Cd3HgSTe3 [P3m1], -1% uniaxial strain along [11-20] | DFT (PBEsol) (remark: without LO-TO splitting) | ω_max(Γ) 264 1/cm
Ta2NbRu [P4/mmm] | rev-vdW-DF2 | average DOS within approximately ±0.2 eV of the Fermi level 0.508 states/eV per atom | mean Fermi speed 5.550 10⁵ m/s
SnPb5S5Se [P3m1] | TASK (remark: doubtful) | electron effective mass m* 0.20 m_0
IrCdRbBr4Cl2 [C2], +1.2% (100) biaxial strain | optB88-vdW | volume 32.9 Å³ per atom
silver hexafluoroantimonate [R-3], under an applied pressure of 6 GPa | hybrid DFT (HSE06) | calculated minimum direct energy gap 3.889 eV
Hg3Se2Te [Imm2] | DFT (PBEsol) | formation energy per atom -0.18 eV per atom
M-YTaO4 [C2/c], +3% uniaxial strain along [100] | PBE0 | calculated energy gap 6.66 eV; vs expt.: unstrained YTaO4 (C2/c): optical gap 5.0 eV (single crystal, absorption edge from Tauc plots of polarized transmittance)
In2Ag3PdZr2 [P-4m2] | WC | average DOS within approximately ±0.2 eV of the Fermi level 0.280 states/eV per atom
ZnCs2F4 [I4/mmm] | PET-MAD-S 1.6 (machine-learned potential) | bulk modulus B 36 GPa
BiCs2YSeS3 [Pm] | DFT (r2SCAN) | m_h* (harmonic average over directions) 0.513 m_0
RuNi2Ge4 [R-3m] | DFT (r2SCAN) (remark: without LO-TO splitting) | ω_max(Γ) 254 1/cm
In3Zn3Co3Zr2Hf [Imm2], +1% (001) biaxial strain | hybrid DFT (HSE06) | volume 16.1 Å³ per atom
RuPtO4 [Cmmm], at 4 GPa | hybrid DFT (HSE06) | volume 10.3 Å³ per atom
Bi2Ba2O2TeS2 [C2/m] | DFT (PBEsol) | formation energy per atom -1.50 eV per atom
NbTi2InB [P4/mmm] | HISS | calculated energy gap 0.00 eV
Ta3Rh [Pm-3n] | DFT (r2SCAN) | average DOS within approximately ±0.2 eV of the Fermi level 0.438 states/eV per atom
LiBeSb [P63mc] | PBEsol+D3(BJ)+SOC | calculated minimum direct energy gap 1.063 eV
Sn6SSe4Te [P3m1] | DFT (r2SCAN) (remark: doubtful: the gap is so narrow that the bands may be inverted) | electron effective mass m* 0.14 m_0
PbAl2S4 [I422] | optB88-vdW | m_h* (harmonic average over directions) 1.186 m_0 | shear modulus (VRH average) 21.87 GPa | E_Hill 55.54 GPa | single-crystal elastic constant C11 57.22 GPa | single-crystal elastic constant C12 28.99 GPa
2H-tungsten diselenide [P63/mmc], [11-20]–[0001] shear strain: +1.5% | HSE06+D3 | calculated minimum direct energy gap 2.038 eV | strain energy per atom 0.204 meV/atom | tangential stress 0.222 GPa; vs expt.: unstrained WSe2 (P63/mmc): smallest direct gap 1.69 eV (0 K, reflectance of the A exciton)
Z-phase CrNbN | LAK | calculated energy gap 0.00 eV
InSrGeH [P3m1], in the SrInSnH lattice | GW (G0W0@HSE06) | calculated energy gap 0.56 eV
Ru3Nb [P63/mmc] | DFT (PBEsol) | volume 14.3 Å³ per atom
CuMoFr2I6 [Fm-3m], under an applied pressure of 1.5 GPa | PBE0 (remark: not the ground state) | lowest q = 0 optical phonon frequency ν_opt (minus sign if imaginary) 24.22 1/cm
AgRuMgSi [F-43m] | DFT (PBEsol) | formation energy per atom -0.07 eV per atom
ordered Mg0.25Hg0.25Cd0.5Te [Cm] | DFT (PBEsol) | formation energy per atom -0.43 eV per atom
rock salt cadmium selenide | PET-MAD-S 1.6 (machine-learned potential) | volume 22.9 Å³ per atom; vs expt.: CdSe (P63mc): volume 28.05 Å³/atom (diffraction)
AlZnAsS [R3m] | PET-MAD-S 1.6 (machine-learned potential) | volume 21.4 Å³ per atom
HfSnPt2Se8 [P2/m], +2.4% uniaxial strain along [100] | N12-SX | calculated energy gap 0.86 eV
PbCd4Te2Se3 [Cm] | DFT-LDA | m_h* (harmonic average over directions) 1.034 m_0
CuInSO [C2/m] | r²SCAN+D3(BJ) | electron effective mass m* 0.30 m_0
YFrSe2 [R-3m], +0.8% axial strain in the [11-20] direction | hybrid DFT (HSE06) (remark: without LO-TO splitting) | ω_max(Γ) 202 1/cm